Simulation summary

* KRuO3 (R-3, #148): GGA-PBE ΔH_f -1.23 eV atom⁻¹
* WMn2Co4Ga (P4/mmm, #123): r2SCAN meta-GGA ΔH_f -0.17 eV atom⁻¹
* NpNi (Fd-3m), no spin: r2SCAN meta-GGA ΔH_f -0.13 eV atom⁻¹
* Mn3RuH (Cmcm, #63): r2SCAN meta-GGA ΔH_f -0.09 eV atom⁻¹
* Mn4FeCo10Ge5 (I4/m, #87): r2SCAN meta-GGA ΔH_f -0.27 eV atom⁻¹
* ordered Cs0.5Na1.5ThF6 (R3, #146): r2SCAN meta-GGA ΔH_f -3.82 eV atom⁻¹
* Co2BeSi (P4/mmm): r2SCAN meta-GGA ΔH_f -0.45 eV atom⁻¹
* MgBeSc2O5 (P2/m, #10): GGA-PBE ΔH_f -3.12 eV atom⁻¹
* CaYON (P4/mmm, #123): r2SCAN meta-GGA ΔH_f -2.54 eV atom⁻¹
* Y2Cu2GaGe (P-6m2): r2SCAN meta-GGA ΔH_f -0.64 eV atom⁻¹
* Li2FeSe2 (Ibam): r2SCAN+rVV10 ΔH_f -0.96 eV atom⁻¹
* NaAlSe2 (I4/mcm, #140): r2SCAN meta-GGA ΔH_f -1.21 eV atom⁻¹
* NaNi3Be2Sb2 (R-3m, #166): r2SCAN+rVV10 ΔH_f -0.35 eV atom⁻¹
* YAlO3 (R-3c, #167): r2SCAN meta-GGA ΔH_f -3.61 eV atom⁻¹ [lab value: YAlO3 (perovskite, Pnma): formation enthalpy -1813.4 kJ/mol, or -3.7589 eV/atom (298 K)]
* Rb5Cu4O9 (Immm, #71): r2SCAN meta-GGA ΔH_f -1.06 eV atom⁻¹
* CeZnPO (R-3m): r2SCAN+rVV10 ΔH_f -2.05 eV atom⁻¹
* Cr3O8 (P21/c, #14): r2SCAN meta-GGA ΔH_f -1.79 eV atom⁻¹
* inverse perovskite La3SnN: HSE06 hybrid DFT ΔH_f -1.08 eV atom⁻¹
* CsTlCd2Cl6 (P-6m2, #187): r2SCAN meta-GGA ΔH_f -1.53 eV atom⁻¹
* LiMn2Zn2P3 (P3m1, #156): r2SCAN+rVV10 ΔH_f -0.48 eV atom⁻¹
* YInF6 (R-3, #148): r2SCAN meta-GGA ΔH_f -3.59 eV atom⁻¹
* monoclinic wolframite-type CuWO4 (P2/c): GGA-PBEsol ΔH_f -1.62 eV atom⁻¹ [lab value: CuWO4 (P-1): formation enthalpy -1105 kJ/mol (298 K)]
* rock-salt ScSb (Fm-3m): GGA-PBE ΔH_f -0.95 eV atom⁻¹ [lab value: formation enthalpy -224 kJ/mol (298 K, direct synthesis calorimetry)]
* LiZnBO3 (C2221, #20): r2SCAN meta-GGA ΔH_f -2.20 eV atom⁻¹